crystal & space group & system & experiment & functional & remark & result \\
\hline
S5 Sm2 Sn1 & Pbam, #55 & NM calculation & - & r2SCAN & - & cell volume per atom 21.6 Å³ per atom \\
Co1 Na1 S2 & R$\bar{3}$m, #166 & - & - & r2SCAN, on the structure from r2SCAN & - & high-frequency dielectric constant calculated with r2SCAN 9.76 \\
Ge2 La1 Li4 & R$\bar{3}$m, #166 & - & - & r2SCAN+rVV10 & - & crystallographic density D$_{x}$ 3.81 g/cm^3; ΔE vs. competing phases 36 meV atom⁻¹; cohesion energy 3.22 eV atom⁻¹; DOS(E$_{F}$) 0.45 per eV per atom \\
Hg1 S4 Sn1 Tl2 & I$\bar{4}$2m, #121 & - & - & r2SCAN+rVV10 & - & ΔH$_{f}$ -0.43 eV atom⁻¹ \\
Cd1 F4 Fe1 & Cmmm, #65 & - & - & r2SCAN+U & - & cell volume per atom 13.7 Å³ per atom \\
ilmenite cadmium metatitanate & R$\bar{3}$, #148 & - & formation enthalpy = -1231 kJ/mol (298 K, Barin's thermochemical tables) & PBE & - & ΔH$_{f}$ -2.27 eV atom⁻¹ \\
Ag3 Au1 Te2 & Pc, #7 & - & Ag3 Au1 Te2 (cubic petzite, I4132): band gap = 0.58 eV (powder, 300 K, UV-Vis-NIR diffuse reflectance) & HSE06 & - & calculated minimum direct energy gap 1.06 eV \\
LiNbO3-type iron titanium trioxide & - & - & FeTiO3 (R-3): ordered moment = 4 μB (for Fe, approximate, neutron diffraction) & r2SCAN & the magnetic order is undecided & maximum local magnetic moment 3.40 μB; magnetisation μ$_{0M}$ 0.00 T \\
F1 Fe1 O3 Sr2 & P4/mmm, #123 & - & - & r2SCAN+U & - & maximum local magnetic moment 3.78 μB; magnetisation μ$_{0M}$ 0.00 T; ferromagnetic stabilization energy relative to the lowest competing magnetic order -328 meV per magnetic atom \\
Fe2 Mn1 Ni1 O6 & R3, #146 & - & - & r2SCAN+U & - & maximum local magnetic moment 3.90 μB; magnetisation μ$_{0M}$ 0.59 T; ferromagnetic stabilization energy relative to the lowest competing magnetic order -84 meV per magnetic atom \\
sodium ferrate(VI) & Cmcm, #63 & - & - & PBE & - & magnetic moment 0.00 μB/atom \\
BaCa(CO3)2 & P-1 & - & - & r2SCAN & - & magnetic moment 0.00 μB/atom \\
chalcopyrite zinc germanium diphosphide & I$\bar{4}$2d, #122 & - & smallest direct gap = 2.37 eV (chalcopyrite, 300 K, A transition, pseudodirect material) & HSE06 & - & calculated minimum direct energy gap 2.02 eV \\
zinc aluminum selenide & Amm2, #38 & compare: structure & ZnAl2Se4 (I-4): volume = 23.58 Å³/atom (diffraction) & LDA & - & volume in the local-density approximation 22.78 Å³ per atom; energy of formation ΔE$_{f}$ (DFT-LDA) -0.766 eV atom⁻¹ \\
Br3 Cl1 Cs1 F1 Th1 & Pnma, #62 & - & - & r2SCAN+rVV10 & - & ΔH$_{f}$ -2.53 eV atom⁻¹ \\
K1 Te2 Y1 & R$\bar{3}$m, #166 & - & - & r2SCAN+rVV10 & - & ΔH$_{f}$ -1.67 eV atom⁻¹ \\
cupric dichromate & C2, #5 & - & - & r2SCAN+U & - & maximum local magnetic moment 0.66 μB; magnetisation μ$_{0M}$ 0.00 T; ferromagnetic stabilization energy relative to the lowest competing magnetic order -4 meV per magnetic atom \\
TiMo2C2 & Pnma & - & - & PBEsol & - & crystallographic density D$_{x}$ 7.73 g/cm^3; DOS(E$_{F}$) 0.47 per eV per atom \\
TlHgBr3 & Cmcm & - & - & r2SCAN+rVV10 & - & crystallographic density D$_{x}$ 7.13 g/cm^3; ΔE vs. competing phases 13 meV atom⁻¹; cohesion energy 2.22 eV atom⁻¹ \\
Co2NBr & C2 & - & - & r2SCAN+rVV10 & - & magnetic moment 0.00 μB/atom \\
Ti3HgN & Pm-3m & - & - & r2SCAN & - & crystallographic density D$_{x}$ 8.26 g/cm^3; cohesion energy 4.83 eV atom⁻¹; DOS(E$_{F}$) 0.587 per eV per atom \\
Bi2 Pb1 Rb2 & Ibam, #72 & NM calculation & - & r2SCAN & - & calculated minimum direct energy gap 0.26 eV \\
Cl6 Fe1 Ni1 Rb2 & P4/mmm, #123 & - & - & r2SCAN+U+rVV10 & - & frequency of the lowest Γ-point optical mode 62 1/cm; highest Γ-point phonon frequency without LO–TO splitting 277 1/cm \\
defect chalcopyrite CdAl2Te4 & I-4 & - & density = 5.1 g/cm³ (defect chalcopyrite (uncertain)) & r2SCAN+rVV10 & - & crystallographic density D$_{x}$ 4.98 g/cm^3; ΔE vs. competing phases -25 meV atom⁻¹; cohesion energy 3.24 eV atom⁻¹ \\
zircon-type scandium orthoarsenate & I4$_{1}$/amd, #141 & - & - & HSE06 & - & calculated minimum direct energy gap 5.99 eV \\
Hg4 Mn1 Se5 & R3m, #160 & - & - & r2SCAN+rVV10 & - & crystallographic density D$_{x}$ 7.40 g/cm^3; ΔE vs. competing phases 32 meV atom⁻¹; cohesion energy 2.35 eV atom⁻¹; DOS(E$_{F}$) 0.01 per eV per atom \\
Cl4 O1 Rb2 Se1 & Cmcm, #63 & - & - & G0W0@r2SCAN & - & calculated direct–fundamental quasiparticle gap difference (G₀W₀, electron–hole interaction neglected) 0.17 eV \\
calcium zirconium borate & P6$_{3}$/m, #176 & - & - & DD-r2SCANH with spin-orbit coupling & - & calculated bandgap 7.97 eV \\
BeCoCl4 & I-4 & double counting: following, kelvin: 600 & - & PBEsol+DMFT at 600 K, paramagnetic & - & calculated energy gap of the paramagnetic state from dynamical mean-field theory 4.7 eV; maximum persistent local magnetic moment along one axis in the paramagnetic state (DMFT) 2.9 μB; max. local √⟨m_z²⟩ (DMFT) 2.90 μB \\
F5 Hg1 Ni1 & C2/m, #12 & - & - & r2SCAN+U & - & crystallographic density D$_{x}$ 6.84 g/cm^3; ΔE vs. competing phases 24 meV atom⁻¹ \\
Co1 Mn1 N4 Si2 & P2$_{1}$, #4 & - & - & r2SCAN & - & ΔH$_{f}$ -0.87 eV atom⁻¹ \\
O8 S2 Tl1 V1 & C2/m, #12 & - & - & r2SCAN & - & ΔH$_{f}$ -1.71 eV atom⁻¹ \\